Computed values

Ca4Ga2As2S3 (space group No. 164) | r2SCAN | volume 23.2 A^3/atom
NaAgF2 (space group No. 59) | r2SCAN | volume 13.3 A^3/atom
molybdenum(VI) oxide (space group No. 159) | r²SCAN+rVV10 | volume 14.8 A^3/atom; vs lab value: MoO3 (Pnma): volume = 12.69 Å³/atom (diffraction)
ZrPb (space group P4/mmm) | r2SCAN | volume 23.7 A^3/atom
Li2SnGeO4 (space group Cm) | r2SCAN | volume 12.2 A^3/atom
uranyl sulfate (space group No. 84) | r2SCAN | volume 15.9 A^3/atom; vs lab value: UO2(SO4) (P21/c): volume = 15.08 Å³/atom (diffraction)
Th4Os3 (space group No. 220) | r2SCAN | volume 24.7 A^3/atom
HgICl (space group No. 119) | HSE06+D3 | volume 34.2 A^3/atom
PbNb6Se8 (space group P-3) | r²SCAN+rVV10 | volume 20.3 A^3/atom
LiReIr4Zn2 (space group No. 187), non-spin-polarized | r2SCAN | volume 13.9 A^3/atom
Cu2SiSe3 (space group No. 44) | HSE06 | volume 21.0 A^3/atom
YbMgGe (space group No. 62) | r2SCAN | volume 22.3 A^3/atom
Li2RhIn (space group No. 216) | r2SCAN | volume 15.4 A^3/atom
Mg2RuH6 (space group I4/m) | r2SCAN | volume 8.1 A^3/atom
K2Lu3Zn6Ge4 (space group No. 156) | r2SCAN | volume 22.3 A^3/atom
ordered Pd2ZnGa0.5Al0.5 (space group No. 166) | r²SCAN+rVV10 | volume 14.0 A^3/atom